DFT results

rock-salt cesium fluoride [Fm3̄m], at 2 GPa; HSE06@PBE; theoretical E_gap 7.62 eV; vs experiment: CsF (NaCl structure, Fm-3m) at ambient pressure: band gap 9.8 eV
MgAu₄Ge [P6̄m2]; SevenNet-l3i5 (machine-learned potential); lowest zone-centre optic mode frequency (negative when imaginary) 17.73 cm⁻¹
VTa₂C₃ [I4/mmm], -0.75% (001) biaxial strain; revTPSS; DOS near EF (about ±0.2 eV) 0.376 states/eV per atom; strain energy Es 3.550 meV per atom; average in-plane stress (tensile positive) -6.644 GPa
In2O [Pn-3m]; PBE+SOC; DOS near EF (about ±0.2 eV) 0.510 states/eV per atom
Zr₃HfO₈ [P4̄m2]; DFT (PBE); average volume per atom 11.5 Å3/atom
CoFe₂ [R32], -1.5% (0001) biaxial strain; DFT (PBEsol) (remark: doubtful); strain energy Es 10.09 meV per atom
lonsdaleite (carbon) [P6₃/mmc]; CHGNet 0.3.0 (machine-learned potential); bulk elastic modulus 341 GPa; vs experiment: C (diamond, Fd-3m): bulk modulus 442 GPa
thortveitite-type yttrium pyrosilicate, uniaxial [001] strain of -0.5%; MACE-MPA-0 (machine-learned potential); average volume per atom 13.4 Å3/atom; vs experiment: unstrained Y2Si2O7 (C2/m): volume 12.92 Å³/atom (280 K, diffraction)
NbLa₃O₇ [Cmcm], +3% (001) biaxial strain; DFT (PBE); average volume per atom 15.9 Å3/atom; vs experiment: unstrained NbLa3O7 (Cmcm): volume 15.01 Å³/atom (diffraction)
Zn2SSe [Cm]; r2SCAN meta-GGA; theoretical min. direct gap 2.219 eV
SnCrO₄ [P2₁/c]; PBE+U; a-axis lattice constant 6.853 Å; cell length b 7.825 Å; c 8.663 Å; angle between the a and c axes of the conventional cell 125.7 °
RbCsCl₂ [P3̄m1], +1% (0001) biaxial strain; DFT (PBEsol); static relative permittivity 5.9
CuGe2Pb3O6 [P4mm]; HSE06 hybrid DFT (remark: doubtful: a missing or small moment may come from starting with too little spin, or none); magnetic moment 0.00 μB per atom
MnNiCl4 [Cmmm], +2.25% shear strain between [001] and [010]; HSE06 hybrid DFT; theoretical E_gap 2.82 eV
NaAsSe₂ [R3̄m]; r2SCAN meta-GGA; electron band mass 0.17 mₑ
Ti₂CaSr₂O₇ [I4mm], +2.25% (100) biaxial strain; rigid-ion Morse (force field); strain energy Es 9.002 meV per atom; average in-plane stress (tensile positive) 4.854 GPa
SnSiO₄ [P321]; DFT (PBEsol); theoretical density 2.965 g/cc; average nearest-neighbor distance 1.751 Å; a-axis lattice constant 5.336 Å; c 9.576 Å; average Sn-site bond length (4 nearest neighbors) 1.933 Å
PdCoNi6 [R-3m], at 20 GPa; DFT (PBEsol); a-axis lattice constant 3.866 Å; c 19.00 Å; theoretical density 10.48 g/cc; average nearest-neighbor distance 2.313 Å; d_min(Ni–first shell) 2.282 Å; first-shell Ni bond distance (max.) 2.848 Å
MgZnO2 [C2/m]; rigid-ion Morse (force field); average volume per atom 12.4 Å3/atom
MoSnTe₄ [P2₁/m]; PBE+D3(BJ); d_min(Sn–first shell) 2.890 Å; first-shell Sn bond distance (max.) 2.996 Å
zinc(II) oxide (ZnO) [F4̄3m], uniaxial [111] strain of -1.5%; HSE06@PBE; theoretical E_gap 2.43 eV; vs experiment: unstrained ZnO (zinc blende, F-43m): band gap 3.27 eV
HfGeSiN4 [Cm]; DFT (PBEsol); theoretical E_gap 0.30 eV
ZnMgTe₂ [P4̄m2]; DFT (PBE) (remark: without LO-TO splitting); top zone-centre optical mode 263 cm⁻¹
SnGeSi₂N₄ [I4̄]; DFT (PBEsol); DOS near EF (about ±0.2 eV) 0.127 states/eV per atom
Cu₅Ag₃O₄ [Cm], uniaxial [001] strain of +1.6%; DFT (PBEsol); a-axis lattice constant 6.227 Å; cell length b 5.937 Å; c 9.318 Å; theoretical density 6.925 g/cc; average nearest-neighbor distance 1.887 Å; d_min(O–first shell) 1.801 Å
Hg₃AsSe₄I [P6₃mc], at 1.5 GPa; DFT (PBEsol); average volume per atom 26.9 Å3/atom
MgGe₂WO₅ [P3m1]; DFT-LDA (remark: doubtful: it includes the strain energy of another functional's geometry); E_f -1.58 eV/atom
RuMnCl6, sheet; AM05 (remark: doubtful); magnetic moment 0.38 μB per atom
Ti2SiGe [Pmmm]; SCAN; DOS near EF (about ±0.2 eV) 0.536 states/eV per atom
In4AlSb5 [Imm2], at 2 GPa; DFT (PBEsol); a-axis lattice constant 4.513 Å; cell length b 22.48 Å; c 6.336 Å; theoretical density 5.656 g/cc; average nearest-neighbor distance 2.724 Å; d_min(In–first shell) 2.775 Å
AlGaN₂ [P3m1], -1.2% (0001) biaxial strain; DFT-LDA; theoretical E_gap 2.74 eV
NbTaK₂O₆ [Fm3̄m]; HSE06 hybrid DFT; theoretical min. direct gap 3.170 eV